DFT results

[HSE06] Pr2SiO4(CN2) (P-1) (remark: 4f levels left out): computed band gap = 5.1 eV
[r2SCAN] ThNiRuB2 (C2/c): net moment = 0.0 μB/atom
[r2SCAN] cobalt diarsenide (Fdd2): energy of formation = -0.3 eV/atom; vs experiment: CoAs2 (marcasite, Pnnm): formation enthalpy -22 kcal/mol, or -0.318 eV/atom (298 K)
[r2SCAN] VTeI (F-43m): density = 5.69 g/cm³, energy above competing phases = 91 meV/atom, cohesive energy = 3.35 eV/atom
[r2SCAN] KVO2 (Pna21): energy of formation = -2.2 eV/atom
[r²SCAN+rVV10] CsNbI3 (P-6m2): density = 5.22 g/cm³, energy above competing phases = 54 meV/atom, cohesive energy = 3.42 eV/atom
[r2SCAN] orthorhombic ZnGeN2 (Pna21): computed band gap = 2.3 eV; vs experiment: band gap 3.3 eV (orthorhombic, direct)
[r²SCAN+rVV10] NiHf2Te2 (P-3m1): energy of formation = -0.5 eV/atom
[PBE] Na2TiS3 (C2/m): density = 2.64 g/cm³, cohesive energy = 4.06 eV/atom
[r²SCAN+rVV10] dirubidium pentafluoroaluminate (P4/mmm): bulk modulus = 32 GPa
[r2SCAN] Cs2Zn3N2S (P1): energy of formation = -0.4 eV/atom
[r2SCAN] barium hexafluoridorhodate(IV) (R-3m) (remark: the magnetic order is undecided): largest atomic moment = 0.58 μB, magnetisation = 0.10 T, lead of parallel spins over the best other order = 1 meV per magnetic atom
[r2SCAN] Gd2C6P (P-3m1): volume = 13 Å³/atom
[r2SCAN] Li2NdPb6 (F-43m): volume = 28 Å³/atom
[r2SCAN] NdRu3Si2 (P6/mmm) (remark: 4f moments left out; the magnetic order is undecided): net moment = 0.0 μB/atom
[r2SCAN] gadolinium indate (Pnma): largest atomic moment = 6.85 μB, magnetisation = 0.00 T, lead of parallel spins over the best other order = -1 meV per magnetic atom
[PBE] Ba2HfSnO6 (Fm-3m): volume = 15 Å³/atom
[PBE] Ta4WReB4 (P4/m): shear modulus = 202 GPa, Young's modulus = 495 GPa
[r2SCAN] CaGa2As2 (R-3m): volume = 23 Å³/atom
[r²SCAN+U] lithium manganese(III,IV) oxide (Pm): volume = 10 Å³/atom; vs experiment: LiMn2O4 (Fd-3m): volume 10.03 Å³/atom (diffraction)
[r²SCAN+rVV10] TiPO3F3 (P21/c): density = 2.88 g/cm³, energy above competing phases = 17 meV/atom, cohesive energy = 5.53 eV/atom
[HSE06] SiBS4 (P1): computed least direct gap = 3.59 eV
[LDA] VRu4Be3 (Im-3m): net moment = 0.0 μB/atom
[r2SCAN] defect pyrochlore PbReO3: volume = 14 Å³/atom
[r2SCAN] scheelite-type sodium technetate(VII) (I41/a): volume = 14 Å³/atom
[r2SCAN] HfZrNi2 (Pmma): volume = 16 Å³/atom
[HSE06] SmAlO3 (Pnma): density = 7.18 g/cm³, energy above competing phases = -21 meV/atom; vs experiment: density 7.161 g/cm³ (perovskite, from unit-cell volume)
[PBE] LaNi2Sn2 (P21/m): volume = 21 Å³/atom
[r²SCAN+U] Sr3(VO)2(AsO4)4 (P1): computed band gap = 1.9 eV
[r2SCAN] NaAlS2 (R-3m): density = 2.65 g/cm³, energy above competing phases = 41 meV/atom, cohesive energy = 4.02 eV/atom
[r2SCAN] YNiMn2O6 (Pc): density = 5.77 g/cm³, states at Fermi level = 0.14 per eV per atom
[r2SCAN] BaMnO2 (P41212): volume = 17 Å³/atom